- rock-salt CaO (Fm-3m), -0.8% uniaxial strain along [110]: LDA volume 13.0 Å3/atom [lab value: unstrained CaO (Fm-3m): volume 13.95 Å³/atom (298 K, diffraction)]
- InSc₃N₄ (Pm3̄m, #221): r²SCAN volume 11.8 Å3/atom
- AlNbZrC (P6₃mc, #186): MACE-MPA-0 (machine-learned potential) volume 16.0 Å3/atom
- Al₂InAs₃ (Pmn2₁, #31): r²SCAN volume 24.6 Å3/atom
- tetragonal ZrOS: HSE volume 13.6 Å3/atom [lab value: ZrOS (P213): volume 15.40 Å³/atom (diffraction)]
- HfS2BrCl (P1): rVV10 volume 25.1 Å3/atom
- PdBa₂Ge (R3m, #160): optB86b-vdW volume 37.4 Å3/atom
- Sc₂AsSe (C2/m, #12): GGA-PBEsol volume 19.8 Å3/atom
- Ru₂TaZr (P4/mmm, #123): GGA-PBEsol volume 16.2 Å3/atom
- CdMgS₂ (R3̄m, #166): r²SCAN volume 24.2 Å3/atom
- Al₂InP₂Sb (Cm, #8), under uniaxial strain of -1.2% in the [100] direction: r²SCAN volume 24.6 Å3/atom
- Hf₂N (R3̄m, #166): r²SCAN volume 15.5 Å3/atom